formula & space group & system & experiment & method & volume per atom [Å3/atom] \\
\hline
TaNbZnNi & P4mm & - & - & AM05 & 14.6 \\
Cu3V2O8 & P-1 & - & volume = 11.98 Å³/atom (diffraction) & CHGNet 0.3.0 (machine-learned potential) & 13.2 \\
Co4Rh & I4/m & -1% biaxial strain in the (001) plane & - & HSE & 12.1 \\
In3Al2Sb3As2 & R3m & at 1.5 GPa & - & PET-OMat-S (machine-learned potential) & 30.2 \\
Li2MgZnH6 & R3 & - & - & HISS & 8.8 \\
YAlO3 & Imma & - & YAlO3 (P63/mmc): volume = 12.34 Å³/atom (diffraction) & GGA-PBEsol & 10.1 \\
Hg3Zn3Se4Te2 & Cm & at 1.5 GPa & - & r2SCAN+D3(BJ) & 26.8 \\
rutile TiO2 & P42/mnm & - & volume = 10.38 Å³/atom (diffraction) & HSE & 10.3 \\
FeCoAl2 & Fm-3m & at 15 GPa & - & MS2 & 10.7 \\
Hf4ZrN4 & I4/m & - & - & HSEsol & 12.7 \\
In3GaP3Sb & R3m & - & - & r2SCAN+SOC & 26.5 \\
ZnSiAs2 & R3m & - & - & optB88-vdW & 22.9 \\
IO2F & Cc & - & - & rVV10 & 15.9 \\
SrCaAuAl & Amm2 & - & - & r2SCAN+SOC & 29.1 \\
LiCd2GaSe4 & I-4 & - & - & r²SCAN & 25.8 \\
Ti5Al & Cmmm & - & - & GGA-PBEsol & 16.3 \\
TiRu2RhAl2 & Cmmm & -1.2% uniaxial strain along [010] & - & HSE & 13.4 \\
Co3GaAl2 & P4/mmm & - & - & r2SCAN-L & 11.4 \\
CsAlS2 & C2/c & +1.6% uniaxial strain along [010] & - & MACE-MPA-0 (machine-learned potential) & 32.6 \\
Fe5Ga & Cmmm & +0.8% biaxial strain in the (001) plane & - & r²SCAN & 12.1 \\
Sc3ZrCu2 & P4/mmm & - & - & r²SCAN & 19.2 \\
SrIn2I4 & C2/m & at 1 GPa & - & AM05 & 40.1 \\
Al4AsSbBi2 & P2/m & at 0.5 GPa & - & N12 & 22.0 \\
CoBi2O6 & P-31m & - & - & r2SCAN+rVV10 & 12.4 \\
Sr4CaCdO6 & C2/m & - & - & DFT-LDA & 15.0 \\
Nb2CdCl6 & C2/m & - & - & HSE06+D3(BJ) & 20.5 \\
Ta2Nb2Au & C2/m & - & - & GGA-PBEsol & 17.5 \\
MgS & R3m & - & MgS (Fm-3m): volume = 17.61 Å³/atom (diffraction) & AM05 & 22.7 \\
CuAlSTe & Cc & - & - & r²SCAN & 22.5 \\
FeTe5 & C2/m & - & - & GGA-PBEsol & 27.7 \\
Ra2SO & Imm2 & - & - & HSE & 29.8 \\
In4AlAs5 & I-4m2 & - & - & GGA-PBEsol & 27.0 \\